DFT results

As measured, BiI (C2/m) has a volume of 39.78 Å³/atom (diffraction). Calculations on β-BiI with rev-vdW-DF2 yield a V/N of 40.5 Å^3/atom.

Calculations on beta-O (No. 166) (ε$_{biax}$ = -2% in the (0001) plane) with HSEsol yield a computed bandgap of 4.11 eV.

With r²SCAN, we obtain for SnSi8C (R3m) (at 6 GPa) a computed bandgap of 0.00 eV.

Calculations on hexagonal Re$_2$PtSe$_2$Te$_4$ (No. 187) with rev-vdW-DF2 yield a computed bandgap of 0.00 eV.

With HSE06, we obtain for a sheet of PtSeTe (remark: doubtful: this k-mesh is coarse for a metal) an electron affinity χ of 4.77 eV.

With SevenNet-l3i5 (machine-learned potential), we obtain for monoclinic Y$_4$Si$_5$Ge$_3$ (No. 5) (remark: without LO-TO splitting) a highest-frequency Γ mode without LO–TO splitting of 410 1/cm.

In experiments on InAs (cubic, F-43m), the band gap is 0.36 eV (300 K). Calculations on hexagonal InAs (No. 194) with r²SCAN-L yield a computed bandgap of 0.00 eV.

With LDA, we obtain for Sc4In4Te7Se (R3m) (remark: doubtful: it includes the strain energy of another functional's geometry) an E$_{form}$ of -0.86 eV atom⁻¹.

With r²SCAN, we obtain for cubic Y$_4$CaSrO$_8$ (No. 216) (ε$_{biax}$ = -0.8% in the (001) plane) a theoretical density of 4.476 g/cm^3, an average nearest-neighbor distance ⟨d$_{NN}$⟩ of 2.285 angstrom, a smallest first-neighbour distance of strontium of 2.384 angstrom, a longest Sr–neighbour distance in the first coordination sphere of 2.384 angstrom and an out-of-plane strain ε$_⊥$ for the (001) orientation of 0.985 %.

With r²SCAN+D3(BJ), we obtain for triclinic YBrClI (No. 2) (under uniaxial strain of +0.5% in the [010] direction) an electron band mass of 1.27 m₀.

With PBE0, we obtain for tetragonal MgSbAlTe$_4$ (No. 82) a V/N of 35.2 Å^3/atom.

With rigid-ion Morse (force field), we obtain for orthorhombic Zn$_5$Mg$_2$O$_7$ (No. 44) (29% unlike-species pairs, Imm2 ordering) a V/N of 11.8 Å^3/atom.

Calculations on AuPbBi (P3m1) (-1% biaxial strain in the (0001) plane) with MS0 yield a V/N of 27.9 Å^3/atom.

With PET-OMAD-S (machine-learned potential), we obtain for monoclinic ZnCa$_2$NSb (No. 11) (ε$_{biax}$ = +0.5% in the (100) plane) an E$_{strain}$ of 0.361 meV per atom and an average in-plane normal stress (+ tensile, − compressive) of 0.518 GPa.

Calculations on NbTiCo10 (P312) (at 1.5 GPa) with r²SCAN (remark: doubtful) yield a DOS near E$_F$ (about ±0.4 eV) of 0.992 states/eV per atom, a spin polarization near the Fermi level of -59.53 % and a highest spin moment of any atom of 1.661 Bohr magnetons.

With HISS, we obtain for trigonal In$_2$Pd$_4$Zr$_3$ (No. 164) (under an applied pressure of 9 GPa) a computed bandgap of 0.00 eV.

With LDA, we obtain for tetragonal BiPd$_6$Pb (No. 123) (remark: doubtful: it includes the strain energy of another functional's geometry) an E$_{form}$ of -0.23 eV atom⁻¹.

With r²SCAN, we obtain for trigonal PtReS$_3$Se (No. 156) a net spin moment of 0.15 μB per atom.

Calculations on rhombohedral CdK$_4$AsP (No. 160) with r²SCAN yield an electron band mass of 0.27 m₀.

With LAK, we obtain for monoclinic Ag$_2$CO$_3$ (No. 11) (under uniaxial strain of +2% in the [001] direction) an electron band mass of 0.69 m₀.

With r²SCAN, we obtain for TaRh2Al (P4/mmm) a V/N of 14.4 Å^3/atom.

With MVS, we obtain for orthorhombic Al$_3$InP$_4$ (No. 38) an electron band mass of 0.33 m₀.

Calculations on Hf2Ir2Zn (P4/mbm) (on the lattice of Hf2Co2Zn) with r²SCAN yield a DOS near E$_F$ (about ±0.2 eV) of 0.586 states/eV per atom.

With r²SCAN+rVV10, we obtain for Ca2MnI6 (P-31m) (at 0.5 GPa) a V/N of 37.2 Å^3/atom.

With r²SCAN, we obtain for tetragonal NiLuSi (No. 109) an E$_{form}$ of -0.82 eV atom⁻¹.

With PET-OMat-S (machine-learned potential), we obtain for monoclinic BiSnAg (No. 8) a lowest zone-center optical phonon frequency (negative if imaginary) of 28.49 1/cm.

With TASK, we obtain for monoclinic AlGa$_4$In$_3$As$_8$ (No. 6) a m$_h$* (harmonic average over directions) of 0.180 m₀ and a median optical transition energy of 4.763 eV.

With PBEsol, we obtain for orthorhombic NiCo$_5$NbTi (No. 25) (at the lattice parameters of TiNbCo$_5$Al) a DOS near E$_F$ (about ±0.2 eV) of 1.039 states/eV per atom, a spin polarization near the Fermi level of -48.08 % and a highest spin moment of any atom of 1.057 Bohr magnetons.

Calculations on LaZnGe (P63/mmc) (on the lattice of CaZnGe) with HSE06 yield a single-crystal elastic constant C33 of 100.5 GPa, a single-crystal elastic constant C44 of 70.75 GPa, a Hill-averaged Poisson ratio of 0.232, a longitudinal acoustic velocity (polycrystalline average) of 4.912 km/s, a transverse acoustic velocity v$_T$ in polycrystalline form of 2.900 km/s and a Debye temperature Θ$_D$ from the average sound velocity of 341.2 K.

With EAM (force field), we obtain for rhombohedral Al$_7$Mo$_6$ (No. 166) (remark: doubtful: it relaxed to a cell whose proportions differ from the given one's by over 8%; without LO-TO splitting) a highest-frequency Γ mode without LO–TO splitting of 452 1/cm.

Calculations on C6H16O4P2 (P-1) (at 4 GPa) with r²SCAN+D3(BJ) yield an electron band mass of 0.97 m₀.

As measured, MnCO3 (calcite, R-3c) has an ordered moment of 5 μB (for Mn). Calculations on MnCO3 (manganese carbonate) (#13) (up-up-down spin configuration) with SCAN+rVV10 yield a highest spin moment of any atom of 4.555 Bohr magnetons and an E − E(FM start) of -11.56 meV per Mn atom.